First-principles data

With GFN1-xTB (tight binding), we obtain for WMoS<sub>2</sub>Se<sub>2</sub> (#187) (external pressure of 2 GPa) (remark: without LO-TO splitting) a highest-frequency Γ mode without LO–TO splitting of 403 cm-1. With r2SCAN, we obtain for fcc Ni (-2.25% [110] uniaxial strain) a net spin moment of 0.70 μ_B/atom. In the lab, unstrained Ni (Fm-3m) shows a saturation moment per atom of 0.606 μB (at absolute zero). Calculations on WC-type NbN (#187) (biaxial ε<sub>∥</sub> = +1%, (0001) plane) with PBEsol yield a relative change in the (0001) interplanar spacing of -0.351 %. With HSE06@PBE, we obtain for Ge3Si3N8 (Pm) (+3% biaxial strain in the (100) plane, other dimensions held) a calculated energy gap of 3.66 eV. With LDA, we obtain for AgGaO<sub>2</sub> (#160) a mean atomic volume of 12.9 Å³/atom. As measured, AgGaO2 (Pna21) has a volume of 13.59 Å³/atom (293 K, diffraction). Calculations on SiGe (Cc) (-3% biaxial strain in the (010) plane, other dimensions held) with PBEsol yield an avg. NN distance r<sub>NN</sub> of 2.335 Å, a shortest bond length from Ge to its first coordination sphere of 2.345 Å and a d<sub>max</sub> from Ge to its first coordination shell of 2.417 Å. With PBE, we obtain for ZnAl (R-3m) (+3% biaxial strain in the (0001) plane) a softest optical mode frequency at q = 0 (negative if unstable) of 126.0 cm-1. Calculations on Si2N2O (Cmc21) (+3% biaxial strain in the (001) plane, other dimensions held) with LDA yield a softest optical mode frequency at q = 0 (negative if unstable) of 187.3 cm-1. With PET-OMat-S (machine-learned potential), we obtain for LiScMn2O4 (Pmmm) a mean atomic volume of 11.1 Å³/atom. Calculations on GeSiC<sub>2</sub> (#160) with PBE (remark: without LO-TO splitting) yield a highest-frequency Γ mode without LO–TO splitting of 897 cm-1. Calculations on BiTeCl (#186) (+1.5% [0001] uniaxial strain) with rVV10 yield a conduction-band effective mass of 0.19 mₑ. Experimentally, BiTeCl (P63mc) has an electron mass of 0.2 m_e (doped, in the basal plane, Shubnikov-de Haas oscillations). Calculations on beta-PbF<sub>2</sub> with RPBE yield a mean atomic volume of 18.3 Å³/atom. As measured, it has a volume of 17.46 Å³/atom (diffraction). With SCAN, we obtain for Ta<sub>2</sub>ZnSi (#47) (lattice parameters set to Ta<sub>2</sub>ZnGe values) (remark: doubtful) a Fermi-surface average of v<sub>F</sub> of 5.774 10⁵ m/s. Calculations on La2RuAlO6 (P4/mmm) (at 4 GPa) with PBE (remark: doubtful) yield a net spin moment of 0.06 μ_B/atom. Calculations on Al<sub>2</sub>CS (#156) (biaxial ε<sub>∥</sub> = -1.6%, (11-20) plane) with HSE06 (remark: doubtful: the k-points may have missed a band edge, or a crossing of bands) yield a calculated energy gap of 2.39 eV. With PBEsol, we obtain for monoclinic NaOH (biaxial ε<sub>∥</sub> = +1%, (001) plane) (remark: without LO-TO splitting) a highest-frequency Γ mode without LO–TO splitting of 3673 cm-1. Calculations on an isolated sheet of WTe<sub>2</sub> with PBEsol yield a unit-cell parameter a of 3.438 Å, a unit-cell parameter b of 6.246 Å, an avg. NN distance r<sub>NN</sub> of 2.733 Å and an out-of-plane distance between the outermost atoms of 4.167 Å. With r2SCAN, we obtain for HfTi<sub>2</sub>MoO<sub>8</sub> (#44) a density of 6.159 g cm⁻³, an avg. NN distance r<sub>NN</sub> of 1.969 Å, a unit-cell parameter a of 6.586 Å, a unit-cell parameter b of 6.644 Å, a lattice constant c of 6.138 Å and a Mo-site bond length averaged over the 6 nearest neighbours of 2.022 Å. Calculations on Sr<sub>2</sub>SnNbO<sub>6</sub> (#25) with SevenNet-0 (machine-learned potential) (remark: doubtful) yield a Hill shear modulus of 69.87 GPa, a polycrystalline Young's modulus (Hill) of 179.8 GPa, a ν (Hill average) of 0.286, a longitudinal sound speed in the polycrystalline material of 6.375 km s⁻¹, a polycrystalline transverse sound velocity of 3.487 km s⁻¹ and a Debye temperature (elastic) of 480.9 K. Calculations on Ga<sub>6</sub>P<sub>3</sub>As<sub>2</sub>Sb (#8) with MACE-MPA-0+D3(BJ) (machine-learned potential) yield a mean atomic volume of 22.4 Å³/atom. Calculations on Mg<sub>2</sub>PBr (#187) (shear strain of +1.5% between the [1-100] and [11-20] directions) with PBEsol yield a calculated energy gap of 0.76 eV. With PBEsol, we obtain for Ir<sub>5</sub>Ge<sub>2</sub>Si<sub>3</sub> (#123) a softest optical mode frequency at q = 0 (negative if unstable) of -36.83 cm-1. Calculations on VNbCP (#187) (biaxial ε<sub>∥</sub> = -2.4%, (10-10) plane) with MS2 (remark: doubtful: the k-mesh, or the interpolation on it, may be too coarse) yield an electronic density of states near the Fermi level (within about 0.2 eV) of 0.358 states/eV per atom. With PBEsol, we obtain for ZrSi<sub>3</sub>O<sub>8</sub> (#6) a mean atomic volume of 14.0 Å³/atom.